Calculated properties

With GGA-PBE, we obtain for the (11-20) surface plane of AgAu3In (No. 156) (4.6 Å thin film) (remark: doubtful) an average nearest-neighbor distance of 2.814 angstrom and a shortest interatomic distance of 2.803 angstrom.
With GGA-PBEsol, we obtain for tetragonal BaFe2As2 (I4/mmm) an a-axis length of 3.908 angstrom and a c-axis lattice parameter of 12.34 angstrom. Measurements on BaFe2As2 (I4/mmm) find a = 3.962, c = 13.017 Å (tetragonal ThCr2Si2-type, powder, 297 K, X-ray diffraction).
With WC, we obtain for GaInS2 (No. 186) a calculated VBM–CBM gap of 0.9 eV.
Calculations on Ge5N8Si (No. 82) with GGA-PBEsol yield a calculated widest DOS gap near the Fermi level E_F of 1.892 eV and a calculated gap between the highest occupied and lowest unoccupied levels of 1.892 eV.
Calculations on the (100) surface plane of AuO2Rb (No. 63) (11.8 Å thin film) with SevenNet-l3i5+D3(BJ) (machine-learned potential) yield a specific surface energy of 0.3 J/m^2.
With PBEsol+D3(BJ), we obtain for the (0001) surface of Si3As3N (P63/m) (3.8 Å film) (remark: doubtful: it includes the strain energy of another functional's geometry) a specific surface energy of 0.4 J/m^2.
Calculations on a neutral V(N) center in WC-type tantalum mononitride (supercell size: 36 atoms) with BLYP (remark: doubtful) yield an average DOS within approximately ±0.4 eV of the Fermi level of 0.165 states/eV per atom.
Calculations on a two-dimensional structure of Te4TiV (No. 10) (1L) with HSE06 hybrid DFT (remark: doubtful: this k-mesh is coarse for a metal) yield a work function of 5.0 eV.
With vdW-DF-cx, we obtain for a two-dimensional structure of GeSSb2Te3 (No. 160) (1L) a cleaving energy of 0.5 J/m^2.
With GGA-PBEsol, we obtain for cubic calcium titanium oxide a bulk modulus B of 190 GPa. In the lab, CaTiO3 (Pnma) shows a bulk modulus of 176 GPa.
Calculations on Sn3Te4Zn (No. 221) with GGA-PBEsol yield a heat of formation of -0.2 eV/atom.
With WC, we obtain for the (100) surface plane of Co2HfSi2 (No. 139) (3.7 Å thin film) an average DOS within approximately ±0.2 eV of the Fermi level of 0.873 states/eV per atom.
With HSE06 hybrid DFT, we obtain for 1T-VTe2 (P-3m1) a net spin moment of 0.5 μB/atom.
With GGA-PBEsol, we obtain for KLi4NbO5 (P-1) a heat of formation of -2.3 eV/atom.
With GGA-PBEsol, we obtain for the (010) surface plane of Ru2Si3WZr3 (No. 38) (17.7 Å thin film) a work function of 4.0 eV.
Calculations on a neutral P(In) center (next to 1 As, 2 P and 1 Sb) in AsIn4P2Sb (No. 25) (32-atom simulation cell, with respect to the elemental phases) with PET-OMAD-S (machine-learned potential) yield a formation enthalpy of 1.7 eV.
Calculations on a neutral Mo-on-Te antisite in WMoS2Te2 (P-6m2) (under -1.6% of biaxial strain in the (0001) plane (on the ordered crystal's own axes), 24-atom cell) with HSE06 hybrid DFT (remark: doubtful: the moment doesn't fit the electron count, so bands are partly filled on this k-mesh) yield a calculated widest DOS gap near the Fermi level E_F of 0.269 eV, a calculated gap between the highest occupied and lowest unoccupied levels of 0.000 eV, a total spin magnetic moment of the cell of 0.502 μB and a maximum local spin moment of 0.464 μB.
With GGA-PBE, we obtain for the (010) surface plane of InN3ScY (No. 44) (9.5 Å thin film) a conduction band minimum below the vacuum level of 2.6 eV.
Calculations on HfMoN2 (No. 187) with DFT-LDA yield an average DOS within approximately ±0.4 eV of the Fermi level of 0.291 states/eV per atom.
Calculations on a neutral V(C) center (site 4 of 5) in C5Hf3NbTi (No. 8) (30-atom simulation cell, with respect to the elemental phases) with SCAN (remark: doubtful: it includes the strain energy of another functional's geometry) yield a formation enthalpy of 1.4 eV.
Calculations on the (010) surface plane of M'-type yttrium orthotantalate (16.3 Å thin film) with HSE06@PBE yield a VBM depth below vacuum of 8.8 eV.
With HSE06 hybrid DFT, we obtain for the (11-20) surface plane of AlSb2Sc (No. 160) (4.5 Å thin film) (remark: doubtful: the cells may differ in a second way, such as a distortion that only some of them made, so their differences needn't come from the stated change) a calculated smallest direct gap of 1.687 eV.
With GGA-PBEsol, we obtain for the (100) surface of PdNi (C2/m) (4.3 Å film) a calculated VBM–CBM gap of 0.0 eV.
With GGA-PBEsol, we obtain for Li4Mg4AsP3 (P-43m) a volume per atom of 18 A^3/atom.